Calculated properties

Formula; Space group; Theory; Result; measured
monoclinic Bi2Hg3S2Cl8; C2/m; AM05; "lattice constant a 13.041 Å; lattice constant b 7.501 Å; lattice constant c 9.460 Å; cell angle β 117.33 degrees"; a = 12.938, b = 7.383, c = 9.261 Å (on the paper's own axes)
brucite MDH; -; PBE+D3; bulk modulus 56 GPa; bulk modulus = 39.6 GPa (brucite (CdI2-type, trigonal), 300 K, synchrotron powder X-ray diffraction under pressure)
ZrB12; Fm-3m; revTPSS; "elastic constant C33 447 GPa; elastic constant C44 263 GPa; elastic constant C66 263 GPa"; C44 = 265 GPa (low-temperature measurement)
CaFe4Sb12; Im-3; optB88-vdW; spin moment of Fe 0.60 μB; -
cristobalite-type BPO4; I-4; r2SCAN+D3; formation energy -2.50 eV per atom; -
andradite (Ca3Fe2Si3O12); -; DFT-LDA; lattice constant a 11.904 Å; a = 12.048 Å (andradite)
tetragonal potassium hyperoxide; -; optB88-vdW; spin moment of O 0.33 μB; -
dioptase (CuSiO3·H2O); -; r2SCAN+D3; "lattice constant a 14.529 Å; lattice constant c 7.729 Å"; a = 14.61, c = 7.8 Å (dioptase (phenacite type))